Calculated properties

alpha-NaAsF₆ by r2SCAN => volume 14 Å³/atom
rhombohedral Al1 H6 K1 Na2 [R3, No. 146] by PBEsol => volume 12 Å³/atom
orthorhombic Li1 Rh3 [Imm2, No. 44] by r2SCAN => volume 13 Å³/atom
NaOCN [R3m] by PBE0 => volume 14 Å³/atom; vs lab value: volume = 13.93 Å³/atom (diffraction)
tetragonal Al1 As2 Cu1 Li2 [P-4m2, No. 115] by r2SCAN => volume 17 Å³/atom
NbS2ICl [Cm] by r2SCAN+rVV10 => volume 26 Å³/atom
tetragonal H4 K2 Mg1 [I4/mmm, No. 139] by r2SCAN+rVV10 => volume 15 Å³/atom; vs lab value: volume = 15.82 Å³/atom (diffraction)
orthorhombic Ag1 Cl2 K1 [Pmn2₁, No. 31] by r2SCAN => volume 26 Å³/atom